Calculated properties

Calculations on hexagonal SrLiP in P63/mmc, #194 with GGA-PBEsol yield a cell volume per atom of 21.6 Å³ per atom. In the lab, ScAu (Pm-3m) shows a volume of 19.14 Å³/atom (diffraction). Calculations on rhombohedral ScAu in R-3m, #166 with PET-OMAD-S (machine-learned potential) yield a cell volume per atom of 18.9 Å³ per atom. Calculations on trigonal TaV2CN2 in P3m1, #156 with PET-MAD-S 1.6 (machine-learned potential) yield a cell volume per atom of 9.5 Å³ per atom. Calculations on tetragonal LaRu2Ge2 in I4/mmm, #139 with PW91 yield a cell volume per atom of 19.1 Å³ per atom. In experiments on unstrained BP (F-43m), the volume is 11.77 Å³/atom (diffraction). With GFN1-xTB (tight binding), we obtain for wurtzite boron monophosphide (-1% biaxial strain in the (0001) plane) a cell volume per atom of 11.8 Å³ per atom. With r²SCAN, we obtain for Ti2Li in P63/mmc (remark: doubtful: it relaxed to a cell whose proportions differ from the given one's by over 8%) a cell volume per atom of 16.9 Å³ per atom. When CdS (F-43m) is measured, the volume is 24.81 Å³/atom (diffraction). Calculations on rock-salt CdS in Fm-3m with PET-OMat-S (machine-learned potential) yield a cell volume per atom of 20.9 Å³ per atom. Calculations on AuAg2Sn in P-6m2 with MACE-MPA-0 (machine-learned potential) yield a cell volume per atom of 20.2 Å³ per atom.